LDA run on Mo [Im-3m] finished: c44 = 110.2 GPa [observed: C44 110 GPa (bcc, single crystal, 298 K)]
PET-OMAD-S (machine-learned potential) run on HgZnSSe [R3m] finished: c44 = 17.93 GPa
SevenNet-l3i5 (machine-learned potential) run on Co2PdNi2 [R-3m] finished: c44 = 69.54 GPa, isotropic Poisson ratio (VRH) = 0.314, polycrystalline longitudinal sound velocity = 5.572 km s⁻¹, polycrystalline transverse sound velocity = 2.901 km s⁻¹, Debye temperature derived from elastic moduli = 424.4 K
MACE-MPA-0 (machine-learned potential) run on Co4TiGe [P-6m2] finished: c44 = 22.43 GPa, isotropic Poisson ratio (VRH) = 0.386, polycrystalline longitudinal sound velocity = 5.650 km s⁻¹, polycrystalline transverse sound velocity = 2.432 km s⁻¹, Debye temperature derived from elastic moduli = 358.1 K
PET-OMat-S (machine-learned potential) run on Zn2SeTe [P3m1] finished: c44 = 18.89 GPa, isotropic Poisson ratio (VRH) = 0.291, polycrystalline longitudinal sound velocity = 3.817 km s⁻¹, polycrystalline transverse sound velocity = 2.072 km s⁻¹, Debye temperature derived from elastic moduli = 230.6 K
PET-OMAD-S (machine-learned potential) run on CSi13 [R3] finished: c44 = 53.51 GPa, isotropic Poisson ratio (VRH) = 0.247, HV (empirical estimate) = 9.038 GPa, polycrystalline longitudinal sound velocity = 8.514 km s⁻¹, polycrystalline transverse sound velocity = 4.935 km s⁻¹, Debye temperature derived from elastic moduli = 619.9 K
PET-OMAD-S (machine-learned potential) run on BaSrZr2O6 [P4/mmm] finished: c44 = 72.06 GPa, isotropic Poisson ratio (VRH) = 0.258, polycrystalline longitudinal sound velocity = 6.856 km s⁻¹, polycrystalline transverse sound velocity = 3.913 km s⁻¹, Debye temperature derived from elastic moduli = 532.9 K
MACE-MPA-0 (machine-learned potential) run on Fe2MnNi [P3m1] finished: c44 = 55.40 GPa, isotropic Poisson ratio (VRH) = 0.280, polycrystalline longitudinal sound velocity = 5.313 km s⁻¹, polycrystalline transverse sound velocity = 2.937 km s⁻¹, Debye temperature derived from elastic moduli = 437.3 K
MACE-MPA-0 (machine-learned potential) run on Ba3ZrTi2O9 [P-3m1] finished: c44 = 90.22 GPa
GGA-PBE run on fcc Ir [Fm-3m] finished: c44 = 259.0 GPa, isotropic Poisson ratio (VRH) = 0.246, polycrystalline longitudinal sound velocity = 5.345 km s⁻¹, polycrystalline transverse sound velocity = 3.101 km s⁻¹, Debye temperature derived from elastic moduli = 420.9 K [observed: C44 256 GPa (fcc, 298 K), Poisson's ratio 0.26, longitudinal speed of sound 5.38 km/s (298 K), transverse speed of sound 3050 m/s (fcc), Debye temperature 420 K (low-temperature value)]
LDA run on diamond-structure Pb [Fd-3m] finished: c44 = 16.75 GPa, isotropic Poisson ratio (VRH) = 0.337, polycrystalline longitudinal sound velocity = 2.384 km s⁻¹, polycrystalline transverse sound velocity = 1.183 km s⁻¹, Debye temperature derived from elastic moduli = 118.4 K [observed: Pb (Fm-3m): longitudinal speed of sound 1.96 km/s (298 K), transverse speed of sound 700 m/s (293 K), Debye temperature 85 K (calorimetric, fit at T near theta/2); Pb (fcc, Fm-3m): Poisson's ratio 0.44 (298 K)]
revTPSS run on face-centered cubic Au finished: c44 = 45.96 GPa, isotropic Poisson ratio (VRH) = 0.419, polycrystalline longitudinal sound velocity = 3.372 km s⁻¹, polycrystalline transverse sound velocity = 1.258 km s⁻¹, Debye temperature derived from elastic moduli = 165.2 K [observed: C44 42 GPa (fcc), Poisson's ratio 0.42 (fcc), longitudinal speed of sound 3.24 km/s (polycrystal, 295 K), transverse speed of sound 1200 m/s (293 K, hard-drawn), Debye temperature 170 K (fcc, 298 K)]